Calculated properties

WMoS2Se2 (space group P-6m2) / DFT-r2SCAN / hole mass (harmonic mean over directions) 0.715 m_e
orthorhombic Al₅WTi₂ (space group #25) / PET-OMAD-S (machine-learned potential) (remark: without LO-TO splitting) / highest zone-center phonon frequency 369 cm-1
hexagonal TiC (space group #194) / DFT-PBEsol / density of states within about 0.2 eV of the Fermi level 0.129 states/eV per atom
orthorhombic Mo₃WS₈ (space group #25) / DFT (LDA) (remark: doubtful: it includes the strain energy of another functional's geometry) / formation energy -1.1 eV/atom
orthorhombic BiSbS₃ (space group #71) / rev-vdW-DF2 (remark: doubtful: it relaxed to a cell whose proportions differ from the given one's by over 8%) / volume 24 Å³/atom
Ga2TeSe (space group P-6m2), -1.6% uniaxial strain along [1-100] / PBE+D3(BJ) / lowest optical phonon at the zone centre (negative if imaginary) 20.37 cm⁻¹
hexagonal Nb₃Ta₂N₅ (space group #187) / PET-OMat-S (machine-learned potential) / bulk modulus 329 GPa
trigonal Ga₄TeSe₃ (space group #164), sheared by +4.5% between the [112̄0] and [0001] axes / rev-vdW-DF2 / energy relative to the unstrained cell 1.257 meV/atom / shear stress 0.305 GPa
alpha-GaPO4 (space group P3121) / HSE03 / calculated band gap 6.1 eV; vs observed: band gap = 7.1 eV
orthorhombic Mn₂Sr₂O₅ (space group #55) / DFT-PBEsol (remark: not the ground state) / net magnetic moment 0.9 μB/atom
La2O2Te (space group I4/mmm) / DFT-PBE (remark: doubtful) / static dielectric constant 24
tetragonal IrOsGe (space group #129) / SevenNet-l3i5 (machine-learned potential) / lowest optical phonon at the zone centre (negative if imaginary) 42.34 cm⁻¹
rhombohedral GaIn₃O₆ (space group #146), -2.4% strain applied along the [0001] axis / DFT-PBE / calculated band gap 1.2 eV
rhombohedral Al₃LuO₆ (space group #146) / DFT-PBEsol / density 6.118 g/cm³ / mean distance to the nearest neighbour 1.902 Å / lattice constant a 5.001 Å / lattice constant c 13.23 Å / mean distance from the Lu site to its 6 nearest neighbours 2.232 Å
orthorhombic InSb (space group #71), biaxially strained by -1% in the (100) plane / DFT-PBEsol / longest distance from Sb to its first shell of neighbours 3.194 Å / strain normal to the (100) plane 0.779 %
Ti4NbN5 (space group R-3m), -1.5% uniaxial strain along [0001] / GFN1-xTB (tight binding) / volume 9 Å³/atom